Na₅SiAs₃ (space group No. 14) by AMSET without the carriers' screening of phonons (r2SCAN's bands fitted to HSE06's, with spin-orbit coupling) -> AMSET hole drift mobility at T = 600 K 1 cm²/(V s), peak thermoelectric power factor (PF) for holes calculated with AMSET at 600 K 2.7 μW/(cm K²), Seebeck coefficient calculated with AMSET at 600 K and a hole concentration of 10¹⁹ cm⁻³ 529 μV K⁻¹, ZT_max (p-type, T = 600 K, κph assumed) 0.15, hole mobility μh at 600 K along the second-highest-mobility axis (AMSET) 1 cm²/(V s), Fröhlich scattering rate for holes in the pristine material at 600 K 532.9 per ps
indium monotelluride (space group No. 194) by HSE06+D3 -> net magnetization 0.00 μB per atom
ordered W₀.₈₇₅Mo₀.₁₂₅Se₂ (space group No. 187) by Boltzmann equation in r2SCAN+D4 -> average κL at room temperature (BTE, r2SCAN) 32.60 W/mK, mean fractional phonon linewidth ⟨Γ/ω⟩ at room temperature from vdW-corrected r²SCAN 0.2 %, 300 K lattice thermal conductivity (LTC) in the lowest-κ direction from r2SCAN Boltzmann transport calculations 2.00 W/mK, maximum-to-minimum directional phonon thermal conductivity ratio at room temperature from vdW-corrected r²SCAN 23.9
Cs₂HgSe₂ (space group No. 139) by HSEsol -> volume 46.3 Å³/atom; vs measured: Cs2HgSe2 (Pbam): volume = 39.83 Å³/atom (100 K, diffraction)
CoRu₃ (space group No. 65) by r2SCAN+DMFT at 600 K with a fixed double counting -> change in resistivity ρ on lowering the assumed scattering rate from Γ to Γ/10 85 %
orthorhombic sodium tantalum oxide (space group No. 62) by DFT (r2SCAN) -> ΔHf -2.90 eV per atom; vs measured: formation enthalpy = -1378 kJ/mol (orthorhombic perovskite, powder, 298 K, oxide melt solution calorimetry with thermochemical cycle)
Ag₃SbO₄ (space group No. 91) by hybrid DFT (HSE06) -> calculated direct gap Eg^dir 1.45 eV
wurtzite AlN (space group P63mc) by r2SCAN+rVV10 -> net magnetization 0.00 μB per atom
MgPd2Pt5 (space group I4/mmm), (112) surface by r2SCAN+rVV10 -> work function Φ 4.91 eV
L12 trinickel silicide, spin-orbit: if heavy by phonons alone in r2SCAN, at 300 K -> ρph(300 K) 36.36 μΩ-cm, electronic mean free path ℓ at room temperature from r²SCAN, with any spin–orbit coupling correction included 9.5 nm; vs measured: resistivity = 80 μΩ cm (295 K, lower end of the range 80–90 quoted in a review's table)
V3MoO6 (space group R3) by r2SCAN+U+rVV10 -> G 60 GPa, E 166 GPa
Li2AuZn (space group F-43m) by DFT (r2SCAN) -> volume 14.6 Å³/atom